{"formula": "Sr2CaH6", "sg": "Pnma", "case": "reaction: release_H2", "xc": "the RPA on a reaction (on r²SCAN's orbitals)", "reaction energy for H2 release in the random phase approximation [eV per molecule]": 1.94}
{"formula": "La4AsO2", "sg": "Cmcm", "xc": "r²SCAN+rVV10", "D_calc [g/cm3]": 7.07, "signed distance to the hull of all other phases (positive above) [meV per atom]": 89, "energy of cohesion [eV atom⁻¹]": 5.89, "total density of states (TDOS) at E_F [per eV per atom]": 0.44}
{"formula": "ordered ZnSnAs1.5P0.5", "sg": "Cc", "xc": "r²SCAN+rVV10", "magnetic moment per atom [μB/atom]": 0.00}
{"formula": "Ti3MoN5", "sg": "C2/m", "xc": "r²SCAN", "volume per atom [Å3/atom]": 10.2}
{"formula": "Ca3Ni5", "sg": "P63/mmc", "xc": "r²SCAN", "volume per atom [Å3/atom]": 16.8}
{"formula": "HfTi2(10-12) surface", "sg": "P6/mmm", "xc": "r²SCAN", "vacuum work function [eV]": 3.64}
{"formula": "Sr2CoO4", "sg": "P21/c", "xc": "r²SCAN", "volume per atom [Å3/atom]": 14.9}
{"formula": "Mn2FeReO6", "sg": "R3", "xc": "r²SCAN+U", "volume per atom [Å3/atom]": 11.1}
{"formula": "Ba2ZrS4", "sg": "I4/mmm", "xc": "HSEsol", "volume per atom [Å3/atom]": 27.1}
{"formula": "bismuth (Bi)", "sg": "I41/amd", "case": "no spin", "xc": "r²SCAN+rVV10", "volume per atom [Å3/atom]": 33.0, "measured": "Bi (R-3m): volume 35.38 Å³/atom (diffraction)"}
{"formula": "Ti7CrGa4", "sg": "P63/mmc", "case": "double counting: fixed, bands: pbesol, kelvin: 600", "xc": "PBEsol+DMFT at 600 K with a fixed double counting", "relative DMFT spectral weight of the magnetic ions at the poorer gap edge (taken as 0 for no gap or a gap set by a wide band) [%]": 0.00}
{"formula": "Pd3InAs3", "sg": "Pm", "xc": "r²SCAN+rVV10", "heat of formation [eV atom⁻¹]": -0.39}
{"formula": "B5C2", "sg": "P21/c", "xc": "r²SCAN", "bulk elastic modulus [GPa]": 265}
{"formula": "BaLa3As3S", "sg": "P4/mmm", "xc": "r²SCAN", "heat of formation [eV atom⁻¹]": -1.87}
{"formula": "Bi2O3", "sg": "I-43d", "xc": "r²SCAN", "r2SCAN-calculated ε_inf": 4.05}
{"formula": "Co2HfSnO6", "sg": "P21/c", "xc": "r²SCAN+U+rVV10", "heat of formation [eV atom⁻¹]": -2.15}